DFT results

(110) rutile GeO2 surface, 6.3-Å-thick slab by HSE06@PBE → theoretical smallest direct gap 3.446 eV [lab value: bulk GeO2 (rutile, P42/mnm): band gap = 4.68 eV]
hafnon (HfSiO4) by DFT-PBE → theoretical smallest direct gap 5.673 eV
(11-20) B2NP surface in R3m, 8.7-Å-thick slab by HSEsol → theoretical smallest direct gap 1.865 eV
(11-20) Ge3SSeTe surface in P3m1, 7.9-Å-thick slab by WC → theoretical smallest direct gap 0.888 eV
LuF3 in P-3m1 by HSE06@PBE → theoretical smallest direct gap 10.21 eV
(110) AgTaS3 surface in Cmcm, 9.9-Å-thick slab by DFT-PBE → theoretical smallest direct gap 0.524 eV
(10-10) SnSi5C6 surface in P31m, 4.8-Å-thick slab by GLLB-SC → theoretical smallest direct gap 1.623 eV
W2MoS5Se in Cm, freestanding sheet, 1L by PBE+D3(BJ) → theoretical smallest direct gap 1.767 eV
PbSnS2 in Amm2 by rev-vdW-DF2 (remark: doubtful) → theoretical smallest direct gap 1.167 eV
(100) HfO2 surface in Pca21, 7.9-Å-thick slab by HSE06@PBE → theoretical smallest direct gap 5.907 eV [lab value: bulk HfO2 (monoclinic, P21/c): smallest direct gap = 5.61 eV (powder, 300 K, diffuse reflectance)]
FeTeSe in Pmn21 by DFT-PBE → theoretical smallest direct gap 0.597 eV
(001) tetragonal LaNbO4 surface, 5.9-Å-thick slab by PBE0@PBE → theoretical smallest direct gap 7.069 eV [lab value: LaNbO4 (C2/c): optical gap = 4.35 eV (from a fit that allows for excitons, at an unstated temperature, by diffuse reflectance, on a powder)]